Simulation summary

## TiPtSe3Te in Cm, at 1.5 GPa
r²SCAN+rVV10 results
volume: 22.6 Å³ per atom

## Ca2LaAuTe4 in P2/m
PET-OMat-S (machine-learned potential) results
volume: 32.5 Å³ per atom

## AgS4SnTi in Imma, +1% uniaxial strain along [001]
r2SCAN meta-GGA results
volume: 21.4 Å³ per atom

## Fe2Mn3Ni2 in Imm2, at 15 GPa
MACE-MPA-0 (machine-learned potential) results
volume: 10.3 Å³ per atom

## B2O9S2 in C2, +0.5% biaxial strain in the (001) plane
rev-vdW-DF2 results
volume: 10.8 Å³ per atom

## Cu12In3Sn in P4/mmm
r2SCAN meta-GGA results
volume: 13.9 Å³ per atom

## tantalum(IV) selenide in Fmm2
r²SCAN+D3(BJ) results
volume: 22.4 Å³ per atom
measured: TaSe2 (P63/mmc): volume 21.58 Å³/atom (diffraction)

## CMo2N3Zr2 in Imm2, +1% uniaxial strain along [010]
GGA-PBEsol results
volume: 11.2 Å³ per atom

## Hf2O8TiV in Pmm2
GGA-PBEsol results
volume: 12.3 Å³ per atom

## AuO2Sb in R-3m
HSE06 hybrid DFT results
volume: 16.1 Å³ per atom

## K2NbO6Ta in Imm2
GGA-PBEsol results
volume: 12.7 Å³ per atom

## ilmenite-type ZnSiO3 in R-3
HSE06 hybrid DFT results
volume: 9.0 Å³ per atom
measured: ZnSiO3 (C2/c): volume 11.05 Å³/atom (diffraction)

## RhRu7 in P-6m2
MACE-MPA-0 (machine-learned potential) results
volume: 13.9 Å³ per atom

## Co2NiSi3Ti3 in Cm, -0.75% biaxial strain in the (001) plane
r2SCAN meta-GGA results
volume: 14.2 Å³ per atom

## Y3PdZn2 in P4/mmm, -2.4% uniaxial strain along [001]
GGA-PBEsol results
volume: 21.2 Å³ per atom

## OsTlBr6 in R-3m, +0.75% uniaxial strain along [11-20]
SevenNet-0 (machine-learned potential) results
volume: 35.4 Å³ per atom

## C16H11IO in P1
r²SCAN+rVV10 results
volume: 10.8 Å³ per atom

## Br2Cl4Na2Te in I4/mmm
GGA-PBEsol results
volume: 28.5 Å³ per atom

## O9ScTa3 in Pnma
r2SCAN meta-GGA results
volume: 11.2 Å³ per atom

## C6H2Al2Cl2O4 in P-1
rVV10 results
volume: 12.6 Å³ per atom

## strontium hexafluoroplumbate(IV) in R-3
PET-MAD-S 1.6 (machine-learned potential) results
volume: 22.3 Å³ per atom
measured: SrPbF6 (P42/mmc): volume 15.20 Å³/atom (diffraction)

## CuNi2Zr3 in Cmmm
r2SCAN meta-GGA results
volume: 16.6 Å³ per atom

## MgCd3Se3Te in Pmm2
MACE-MPA-0 (machine-learned potential) results
volume: 24.4 Å³ per atom

## MoNbS8Ti2 in Pmm2
r²SCAN+rVV10 results
volume: 19.1 Å³ per atom

## Co2Ga2Ir2NiZn in P4mm
MACE-MPA-0 (machine-learned potential) results
volume: 12.8 Å³ per atom

## Ni4Pt in Immm
EAM (force field) results
volume: 11.4 Å³ per atom

## IrTe3Y4 in Cmmm, Cmmm order
PET-OMAD-S (machine-learned potential) results
volume: 27.2 Å³ per atom

## Gd4PtHg2Ga in Pmmm
GGA-PBEsol results
volume: 23.4 Å³ per atom

## O4TiV in I41md, -1% uniaxial strain along [100]
GGA-PBEsol results
volume: 10.0 Å³ per atom

## Co4Ga3V in Cmcm, at 10 GPa
GGA-PBEsol results
volume: 11.0 Å³ per atom

## Ir4Pt3 in Imm2
PET-OMat-S (machine-learned potential) results
volume: 15.0 Å³ per atom

## MgLa2CoCu in P4/mmm
r2SCAN meta-GGA results
volume: 26.0 Å³ per atom